With HISS, we obtain for Mg2Pb2SnS5 in R3m (+2.4% uniaxial strain along [0001], other dimensions held) a calculated Eg (direct) of 1.605 eV, an E_strain of 4.648 meV atom⁻¹ and a uniaxial normal stress (compression negative) of 2.745 GPa.
With LDA, we obtain for monoclinic Sr2SnO2SeS in Cm ((100) plane strained biaxially by +1%) a calculated Eg (direct) of 1.877 eV.
With QSGW, we obtain for monoclinic CaAsH in P2_1/m a calculated Eg (direct) of 2.057 eV.
Calculations on rhombohedral AuBiS2 in R-3m with r2SCAN yield a calculated Eg (direct) of 1.788 eV.
Calculations on TeO3 in R-3c (-3% biaxial strain in the (11-20) plane) with GW (G0W0@HSE06) yield a calculated Eg (direct) of 4.440 eV.
Calculations on rhombohedral MgCN2 in R-3m with RS-DDH+SOC yield a calculated Eg (direct) of 7.051 eV.
With HSE06, we obtain for trigonal RbZnGaBr6 in P312 (lattice fixed to that of RbZnInBr6) a calculated Eg (direct) of 3.644 eV.
With HSE06, we obtain for rhombohedral MgHg6Te7 in R3m a calculated Eg (direct) of 0.170 eV.
Calculations on wolframite-type GaTaO4 in P2/c ((001) plane strained biaxially by +1.2%) with rev-vdW-DF2 yield a calculated Eg (direct) of 3.727 eV.
Calculations on GaAl2N3 in P3m1 (-3% uniaxial strain along [0001], other dimensions held) with r2SCAN0 yield a calculated Eg (direct) of 5.742 eV. As measured, GaAl2N3 (alloy, P63mc) has a band gap of 4.87 eV (film, optical transmittance and reflectance).
With LDA+SOC, we obtain for cubic ZnTe in F-43m (+2.4% strain along [110], no Poisson relaxation) a calculated Eg (direct) of 0.603 eV. In experiments on unstrained ZnTe (cubic, F-43m), the band gap is 2.25 eV (300 K).
With HSE06, we obtain for BaScAgSe3 in Cmcm (on the lattice of BaYAgSe3) a calculated Eg (direct) of 2.116 eV.
With HSE06, we obtain for monoclinic Sn4CdPbS2Te4 in Cm a calculated Eg (direct) of 0.771 eV.
Calculations on rhombohedral Al7As2Sb5 in R3m with HSE06 yield a calculated Eg (direct) of 1.065 eV.
Calculations on orthorhombic InTaO4 in Cmmm with optB88-vdW yield a calculated Eg (direct) of 2.445 eV.
Calculations on monoclinic K2SrCd2S4 in C2/m with SCAN0 yield a calculated Eg (direct) of 3.592 eV.
With evGW0@r2SCAN, we obtain for GeSi7 in Cm (-1.6% biaxial strain in the (001) plane) a calculated Eg (direct) of 1.557 eV.
Calculations on tetragonal Zn2SSe in P-4m2 (pressure: 3 GPa) with r2SCAN yield a calculated Eg (direct) of 2.348 eV.
Calculations on orthorhombic BaBiO2Cl in Cmcm with r2SCAN+rVV10 yield a calculated Eg (direct) of 3.658 eV. As measured, it has a band gap of 3.71 eV (powder, UV-vis diffuse reflectance).
Calculations on rhombohedral In5Ga2P5As2 in R3m (pressure: 1 GPa) with HSE06 yield a calculated Eg (direct) of 0.972 eV.
Calculations on CdZn2Se3 in P31m with HSEsol yield a calculated Eg (direct) of 1.843 eV.
With HSE06, we obtain for rhombohedral CdHgZn2S4 in R3m (under uniaxial strain of -3% in the [11-20] direction) a calculated Eg (direct) of 1.561 eV, an E_strain of 4.287 meV atom⁻¹ and a uniaxial normal stress (compression negative) of -2.020 GPa.
With HSE06, we obtain for monoclinic SrH2CaO2BrCl in Cm a calculated Eg (direct) of 6.013 eV.
With B3LYP, we obtain for cubic Sr6SnPbNF in F-43m a calculated Eg (direct) of 0.806 eV.